DFT-PBEsol predicts that NaInO2 [R-3m] has a theoretical smallest direct gap of 2.092 eV. In the lab, it shows a band gap of 3.85 eV (powder, diffuse reflectance).
DFT-HSE06 gives Ag2HgGeSe4 [I-4] a mean electron effective mass of 0.08 m_e.
r2SCAN-L predicts that B2 RuAl (-1% biaxial strain in the (110) plane) has a density of states within about 0.2 eV of the Fermi level of 0.796 states/eV per atom, a mean Fermi velocity of 5.501 10⁵ m/s, an energy relative to the unstrained cell of 3.547 meV/atom and a mean in-plane stress, positive in tension of -4.231 GPa.
DFT-r2SCAN gives MnAu4 [I4/m] a theoretical band gap of 0.0 eV.
DFT-PBEsol predicts that Mg2Cd5Te7 [Imm2] has a theoretical band gap of 1.1 eV.
DFT-r2SCAN gives CuAgGa4As2Te4 [C222] a formation energy of -0.3 eV/atom.
PET-MAD-S 1.6+D3(BJ) (machine-learned potential) gives YAgS2 [P3m1] a lowest optical phonon at the zone centre (negative if imaginary) of 56.65 cm⁻¹.
r2SCAN+D3(BJ) gives TeSbBr [P3m1] (on the lattice of TeAsBr) a theoretical band gap of 0.4 eV.
HSEsol gives CaReF6 [R-3] (+1% biaxial strain in the (11-20) plane) a volume of 18 Å³/atom.
r2SCAN+SOC gives hcp Ni [P6_3/mmc] (+1.5% shear strain between [1-100] and [11-20]) a theoretical band gap of 0.0 eV. Measurements on unstrained Ni (phase not stated) find a band gap of 0 eV (a metal, no gap).
DFT-HSE06 predicts that TaRhPt [P6_3/mmc] has a volume of 16 Å³/atom.
DFT-PBEsol predicts that Ta2TiN3 [P-62c] has a density of states within about 0.4 eV of the Fermi level of 0.259 states/eV per atom, a shear modulus (Hill average) of 180.9 GPa, a Young's modulus (Hill average) of 451.9 GPa, an elastic constant C11 of 526.4 GPa, an elastic constant C12 of 213.6 GPa and an elastic constant C13 of 140.2 GPa.